| Compound | Symmetry | Case | Functional | Volume [Å³/atom] | experimental value |
|---|---|---|---|---|---|
| GeSi₂O₆ | #5 | - | rigid-ion Morse (force field) | 13.7 | - |
| rhombohedral antimony | #166 | under uniaxial strain of +2% in the [11-20] direction | r²SCAN | 31.6 | unstrained Sb (R-3m): volume = 29.99 Å³/atom (78 K, diffraction) |
| platinum disulfide (PtS₂) | #164 | - | GFN1-xTB (tight binding) | 16.2 | volume = 18.26 Å³/atom (diffraction) |
| Al₂BP₃ | #20 | C2 ordered phase | PBEsol | 17.0 | - |
| aluminum nitride (AlN) | - | - | LDA | 10.1 | volume = 10.43 Å³/atom (diffraction) |
| intermetallic RuCoAl₂ | #123 | - | PET-OMat-S (machine-learned potential) | 12.7 | - |
| yttrium scandium indium nitride Y₉Sc₂InN₁₂ | #12 | under uniaxial strain of +2% in the [001] direction | PET-OMat-S (machine-learned potential) | 14.2 | - |
| zirconium triselenide (ZrSe₃) | #11 | - | rev-vdW-DF2 | 23.8 | volume = 23.89 Å³/atom (diffraction) |